DFT results

- HfAuCl₆ in P1̄: r2SCAN+D3(BJ) (remark: without LO-TO splitting) maximum zone-center phonon frequency (no LO-TO splitting) 352 cm^-1
- SnSi₃ in Cm, -1.5% biaxial strain in the (001) plane: PBEsol (remark: without LO-TO splitting) maximum zone-center phonon frequency (no LO-TO splitting) 498 cm^-1
- SrCuO₂ in Cmcm, -1% biaxial strain in the (010) plane: r2SCAN (remark: without LO-TO splitting) maximum zone-center phonon frequency (no LO-TO splitting) 583 cm^-1; vs experiment: unstrained SrCuO2 (Cmcm): highest zone-centre phonon 580 cm⁻¹ (single crystal, polarized far-infrared reflectivity fit)
- ZrNi₂In in P6₃/mmc: MACE-MPA-0 (machine-learned potential) (remark: without LO-TO splitting) maximum zone-center phonon frequency (no LO-TO splitting) 212 cm^-1
- Pt2CoAl3 in P4/mmm: r2SCAN (remark: without LO-TO splitting) maximum zone-center phonon frequency (no LO-TO splitting) 359 cm^-1
- PtGe in P3m1, on the lattice of SnGe: PBEsol (remark: without LO-TO splitting) maximum zone-center phonon frequency (no LO-TO splitting) 167 cm^-1
- Cd₃Zn₂STe₄ in Cm, -2.4% biaxial strain in the (010) plane: PET-MAD-S 1.6 (machine-learned potential) (remark: without LO-TO splitting) maximum zone-center phonon frequency (no LO-TO splitting) 296 cm^-1
- VMnAl in I4mm: HISS (remark: without LO-TO splitting) maximum zone-center phonon frequency (no LO-TO splitting) 448 cm^-1